Tl2WO4 in C2
functional: r2SCAN+rVV10
volume: 18.8 Å³/atom

F5ISi in No. 1
functional: r2SCAN+D4
volume: 19.4 Å³/atom

alpha-ruthenium tribromide
functional: r2SCAN+rVV10
volume: 26.3 Å³/atom
expt.: RuBr3 (P63/mcm): volume = 26.69 Å³/atom (293 K, diffraction)

wurtzite magnesium selenide in No. 186
functional: r2SCAN+rVV10
volume: 26.1 Å³/atom

F4KMo in No. 127
functional: GGA-PBE
volume: 17.5 Å³/atom

AlH6O12U3 in No. 148
functional: r²SCAN
volume: 11.6 Å³/atom

LiS2Tl in No. 166
functional: r2SCANh
volume: 19.8 Å³/atom

LaLiO4Ti in No. 82
functional: r²SCAN
volume: 13.3 Å³/atom
expt.: LaLiO4Ti (P4/nmm): volume = 12.28 Å³/atom (diffraction)

K3InP2 in Ibam
functional: HSE
volume: 31.8 Å³/atom

Gd6PdZn3 in No. 71
functional: r²SCAN
volume: 25.8 Å³/atom

BrCa2H3 in No. 164
functional: r2SCAN+rVV10
volume: 14.8 Å³/atom

F13Fe4 in No. 12
functional: r2SCAN+U
volume: 12.8 Å³/atom